Computed values

HSE06 gives monoclinic MgZn5S2Te4 (Cm) a volume of 26.3 Å³/atom.
PBEsol predicts that Mg2Zn2STe2Se (Pm) has a volume of 26.3 Å³/atom.
In the lab, Co2Si (Pnma) shows a volume of 10.89 Å³/atom (diffraction). PET-OMat-S (machine-learned potential) gives hexagonal Co2Si (P-62m) a volume of 11.2 Å³/atom.
r2SCAN+SOC gives rhombohedral YSc2AlN4 (R-3m) (at 9 GPa) a volume of 10.9 Å³/atom.
optPBE-vdW predicts that AgIn2PSe2 (I-4m2) (+1% biaxial strain in the (001) plane) has a volume of 28.7 Å³/atom.
PBEsol gives orthorhombic TaVGa2 (Amm2) (+1.6% biaxial strain in the (001) plane) a volume of 15.4 Å³/atom.
optB88-vdW predicts that ZnSiSb2 (I-42d) (+0.5% biaxial strain in the (100) plane) has a volume of 28.5 Å³/atom.
PET-MAD-S 1.6 (machine-learned potential) predicts that monoclinic MgCu2SiSeTe3 (Cm) has a volume of 26.2 Å³/atom.
LDA gives tetragonal AgInGeSe4 (I-4) (+1.5% uniaxial strain along [001]) a volume of 24.8 Å³/atom.
r2SCAN+SOC predicts that rhombohedral Ti2AuC (R3m) has a volume of 13.8 Å³/atom.
SevenNet-0 (machine-learned potential) gives trigonal Mn2FeHf3Sb6 (P-31m) a volume of 22.4 Å³/atom.
HSE06 predicts that rhombohedral RbNCO (R3m) has a volume of 23.5 Å³/atom.
PBEsol gives tetragonal HfZrRu2Sb2 (P-4m2) (-1.2% uniaxial strain along [110]) a volume of 20.3 Å³/atom.
MACE-MPA-0 (machine-learned potential) predicts that monoclinic YLuTa2O8 (C2) has a volume of 12.3 Å³/atom.
When ZnGeN2 (Pna21) is measured, the volume is 11.40 Å³/atom (diffraction). r2SCAN gives chalcopyrite ZnGeN2 a volume of 11.4 Å³/atom.
PBEsol predicts that rhombohedral MgAl2SnO6 (R3) (+1.5% biaxial strain in the (0001) plane) has a volume of 10.0 Å³/atom.
r2SCAN gives KTlSeS (Ima2) (+2.25% uniaxial strain along [010]) a volume of 28.5 Å³/atom.
r2SCAN gives MgCdZnO3 (Cm) a volume of 13.1 Å³/atom.
Measurements on LiAlSiO4 (Pna21) find a volume of 11.54 Å³/atom (diffraction). PBEsol gives LiAlSiO4 (I-4) a volume of 11.6 Å³/atom.
PBEsol predicts that orthorhombic Al3AsSb2 (Imm2) has a volume of 27.0 Å³/atom.
r2SCAN gives Ca2RuGa3 (R-3m) a volume of 18.9 Å³/atom.
PBEsol gives hexagonal La2PdCuGe2 (P-6m2) a volume of 21.9 Å³/atom.
HISS predicts that tetragonal Ag2CuAl (P4/mmm) has a volume of 15.5 Å³/atom.
In the lab, unstrained TaN (P-6m2) shows a volume of 10.78 Å³/atom (diffraction). PBEsol predicts that WC-type TaN (-0.75% biaxial strain in the (10-10) plane) has a volume of 10.5 Å³/atom.